crystal	symmetry	case	method	remark	result	expt.
Ga3P2Sb	P3m1, No. 156	-	LDA	-	mean atomic volume 22.2 Å³ per atom	-
HfSc3Ga2Al2	C2/m, No. 12	-	MACE-MPA-0 (machine-learned potential)	-	formation energy per atom -0.47 eV/atom	-
ZnSe	-	-	PBE	-	mean atomic volume 23.6 Å³ per atom	volume = 22.76 Å³/atom (diffraction)
ScGa2AlO6	R3, No. 146	Ge-on-Al substitution, 1 of 4 replaced	LDA	doubtful: it includes the strain energy of another functional's geometry	substitution energy 5.63 eV	-
PdNi4	R-3m	(10-11) surface, 6.6 Å film	PBEsol	-	surface energy σ 2.32 J m-2	-
PdNiSi2	P21, No. 4	(001) facet, 13.9 Å slab	r2SCAN	-	calculated band gap 0.00 eV	-
ThCr2Si2-type BaRu2As2	I4/mmm	(101) surface, 11.9 Å film	PBEsol	-	electron work function 4.24 eV	-
wurtzite AlAs	P63mc, No. 186	(11-20) facet, 12.1 Å slab	PBEsol	-	E_vac − E_CBM 3.93 eV	AlAs (F-43m): electron affinity = 3.5 eV (approximate value)
Ge5Si	Cm	neutral Ge vacancy (next to 2 Ge and 2 Si), 30-atom cell, Si-rich	LDA	doubtful: it includes the strain energy of another functional's geometry	E_f 3.39 eV	-
Pb2TeSe	P4/mmm, No. 123	-	PBEsol	-	mean atomic volume 31.0 Å³ per atom	-
half-Heusler YPtBi	-	neutral Pt vacancy, 24-atom supercell, elemental reference states	LAK	doubtful: it includes the strain energy of another functional's geometry	E_f 1.77 eV	-
zinc-blende CdSe	F-43m, No. 216	-	r2SCAN	-	a-axis length 6.133 Å; ρ 5.509 g cm⁻³; ⟨dNN⟩ 2.656 Å; smallest interatomic separation 2.656 Å	a = 6.05 Å (cubic, 300 K), density = 5.674 g/cm³ (sphalerite)
SnGe	P63mc, No. 186	neutral antisite Ge on the Sn sublattice, 36-atom supercell, Ge-rich conditions	PBEsol	-	E_f 0.20 eV	-
Sn2GeSeTe2	P3m1	S substituting for Te (6-fold site), 1 in 8	r2SCAN	-	a-axis length 4.259 Å; c-axis lattice parameter 11.20 Å; average bond length at the dopant site (6 nearest neighbors) 3.110 Å; per-atom volume change ΔV/V0 -1.491 %	-
YSc2InN4	I4/mmm, No. 139	(100) facet, 7.0 Å slab	PBEsol	-	calculated lowest direct bandgap 1.011 eV	-
LiInAsCl	R3m, No. 160	I-on-Cl substitution, 1 of 7 replaced	HSE06@PBE	-	calculated largest Eg near the Fermi energy 1.520 eV; calculated gap between the highest occupied and lowest unoccupied levels 1.520 eV	-
CuInAl	-	(110) film, with a thickness of about 9 Å	PBEsol	-	electron work function 4.49 eV	-
Co2Al5	C2/m, No. 12	(001) facet, 17.8 Å slab	LDA	-	surface energy σ 1.59 J m-2	-
ZrNiAl	P-62m, No. 189	(10-10) facet, 6.0 Å slab	PBE	-	density of states N(E) averaged over approximately EF ± 0.2 eV 0.944 states/eV per atom	-
WMoS4	P-6m2, No. 187	Fe-on-Mo substitution, 1 of 4 replaced	PBE+D3(BJ)	-	calculated gap between the highest occupied and lowest unoccupied levels 0.033 eV	-
Rb2Al2As2O7	Imm2	N substituting for O (3-fold site), 14.3% N	r2SCAN+D3(BJ)	-	net μ_spin per cell 1 μB; maximum spin magnetic moment on a single atom 0.566 μB	-
ilmenite NiTiO3	R-3	(0001) surface, 4.6 Å film	PBEsol+U	-	ionisation energy 2.67 eV	-
NbS2Cl2	C2/m, No. 12	sheet, 2-layer slab	LDA	-	E_vac − E_CBM 4.30 eV	-
scacchite (MnCl2)	-	sheet, 3-layer slab	LDA	not the ground state	maximum spin magnetic moment on a single atom 4.301 μB	-